HSE06@PBE gives ordered Hf$_{0.75}$Zr$_{0.25}$O$_{2}$ (P$\bar{4}$m2) (-1% biaxial strain in the (001) plane) a calculated lowest direct bandgap of 6.509 eV. optB88-vdW predicts that cubic perovskite BaNbO$_{3}$ (Pm$\bar{3}$m) (at 12 GPa) has a calculated electronic band gap of 0.0 eV. rev-vdW-DF2 predicts that W$_{3}$CrO$_{12}$ (Cm) (at 10 GPa) (remark: doubtful) has a CBM effective mass of 1.28 m0. PBEsol predicts that Ce2Ir3PdSi4 (P-4m2) (at 2.5 GPa) (remark: doubtful) has a magnetic moment of 0.1 μB/atom. HSE06 gives RbBeSb (P6$_{3}$/mmc) a c$_{33}$ of 50.95 GPa, a c$_{44}$ of 14.16 GPa, a Poisson's ratio (Hill) of 0.205, a polycrystalline longitudinal sound velocity of 3.981 km s⁻¹, a v$_{t}$ (polycrystal) of 2.425 km s⁻¹ and an elastic-constant Debye temperature T$_{D}$ of 257.3 K. PBE+U gives Gd$_{8}$Hf$_{2}$CuSb$_{5}$ (I422) an enthalpy of formation of -0.7 eV/atom. SevenNet-0 (machine-learned potential) predicts that Zn$_{3}$InBiSe$_{6}$ (R3) has a lowest q = 0 optical phonon frequency ν$_{opt}$ (minus sign if imaginary) of 43.52 cm-1. WC predicts that FeCoSn (P6$_{3}$/mmc) has a density of electronic states g(E) within roughly 0.2 eV on either side of the Fermi level of 1.217 states/eV per atom, a spin polarization near E$_{F}$ of -56.44 % and a maximum site-projected spin moment of 2.384 μB. HSE12 predicts that CsAgO$_{2}$ (Pmmm) has a calculated electronic band gap of 2.6 eV. GW (G0W0@PBEsol) predicts that Ag$_{2}$HgSiS$_{4}$ (Pmn2$_{1}$) (-3% biaxial strain in the (001) plane) has a calculated lowest direct bandgap of 1.329 eV and a median optical transition energy of 6.108 eV. r2SCAN gives W$_{2}$Co$_{8}$NiGa (P3m1) a magnetic moment of 1.0 μB/atom. CHGNet 0.3.0+D3(BJ) (machine-learned potential) predicts that C$_{6}$H$_{6}$N$_{2}$O$_{5}$ (P2$_{1}$/c) has an atomic volume of 10 Å³ per atom. As measured, C6H6N2O5 (P21/c) has a volume of 10.14 Å³/atom (150 K, diffraction). PBEsol+SOC gives Ta$_{2}$Cr$_{2}$AlC$_{3}$ (P6$_{3}$/mmc) (+1% biaxial strain in the (0001) plane) a magnetic moment of 0.2 μB/atom. r2SCAN+rVV10 predicts that SnSSe (Ima2) has a CBM effective mass of 0.59 m0. r2SCAN gives Ti$_{4}$RuFe$_{3}$ (I4/mmm) (-0.75% biaxial strain in the (001) plane) a strain perpendicular to the (001) plane of 0.385 %. SG4 predicts that CdI2-type tin diselenide (remark: doubtful: it includes the strain energy of another functional's geometry) has a relative total energy (P21/c phase taken as zero) of -113.8 meV/atom. PBEsol gives antifluorite K2ReCl6 (Fm-3m) (+3% uniaxial strain along [001], other dimensions held) (remark: not the ground state) a calculated electronic band gap of 0.7 eV. rVV10 gives Kr (Fm-3m) an atomic volume of 42 Å³ per atom. PBEsol gives TiTaNiCu$_{2}$ (P4/nmm) (-3.6% biaxial strain in the (110) plane, other dimensions held) a density of electronic states g(E) within roughly 0.2 eV on either side of the Fermi level of 0.515 states/eV per atom, an energy relative to the unstrained structure of 54.89 meV/atom and an average of the two in-plane principal stresses (tension taken as positive) of -19.55 GPa. PET-OMat-S (machine-learned potential) predicts that ordered Ga$_{0.8}$Al$_{0.2}$As$_{0.2}$Sb$_{0.8}$ (Imm2) has an enthalpy of formation of -0.2 eV/atom. PET-OMat-S (machine-learned potential) predicts that Ta$_{2}$Nb$_{4}$As$_{3}$Bi$_{3}$ (Cm) has an atomic volume of 21 Å³ per atom. N12 gives C$_{12}$H$_{12}$Br$_{4}$CuN$_{2}$ (P$\bar{1}$) (at 2 GPa) a density of electronic states g(E) within roughly 0.4 eV on either side of the Fermi level of 0.082 states/eV per atom. PBEsol predicts that Mg$_{2}$AsN$_{3}$ (Cmce) has a CBM effective mass of 0.24 m0. PET-OMAD-S (machine-learned potential) gives AgGe$_{2}$P$_{3}$ (Imm2) an atomic volume of 21 Å³ per atom.